First-principles data

PtCaP in #194 was studied in r²SCAN, where its V/N equals 20.0 Å^3/atom. Ru<sub>3</sub>W in #221 was studied in AM05, where its V/N equals 13.8 Å^3/atom. Within r²SCAN, IrCa<sub>2</sub>H<sub>5</sub> in #107 is found to have a V/N of 11.7 Å^3/atom. Within PET-OMat-S (machine-learned potential), Mn<sub>2</sub>BaSb<sub>2</sub> in #69 is found to have a V/N of 26.9 Å^3/atom. Within OFR2, Cr3Si-type Nb<sub>3</sub>Si is found to have a V/N of 16.3 Å^3/atom. In the lab, Nb3Si (Pm-3m) shows a volume of 18.79 Å³/atom (diffraction). Sr<sub>5</sub>Se<sub>4</sub>Te in #87 was studied in PET-OMat-S+D3(BJ) (machine-learned potential), where its V/N equals 31.3 Å^3/atom. ZrPd2Ga in P63/mmc was studied in HSE, where its V/N equals 17.0 Å^3/atom. Within r²SCAN, Ga<sub>2</sub>Se<sub>3</sub> in #8 is found to have a V/N of 27.9 Å^3/atom. As measured, Ga2Se3 (Cc) has a volume of 24.56 Å³/atom (diffraction). Ga<sub>2</sub>Pt<sub>3</sub>Sr in #191 was studied in HSEsol+SOC, where its V/N equals 17.8 Å^3/atom. Within PET-OMAD-S (machine-learned potential), Cu<sub>2</sub>Ni in #139 (-0.8% uniaxial strain along [110]) is found to have a V/N of 10.9 Å^3/atom. InVHfN in #164 was studied in HSE, where its V/N equals 15.0 Å^3/atom. Hf<sub>3</sub>TaC<sub>4</sub> in #221 was studied in GGA-PBEsol, where its V/N equals 11.8 Å^3/atom. Within PET-OMat-S (machine-learned potential), Rh<sub>5</sub>Ru in #10 is found to have a V/N of 14.0 Å^3/atom. Within r²SCAN, WVB<sub>2</sub> in #38 (at 10 GPa) is found to have a V/N of 9.4 Å^3/atom. CdO in R3m was studied in HSE, where its V/N equals 16.3 Å^3/atom. As measured, CdO (Fm-3m) has a volume of 12.94 Å³/atom (diffraction). GaZn<sub>3</sub>Sc<sub>4</sub> in #166 was studied in GGA-PBEsol, where its V/N equals 18.0 Å^3/atom.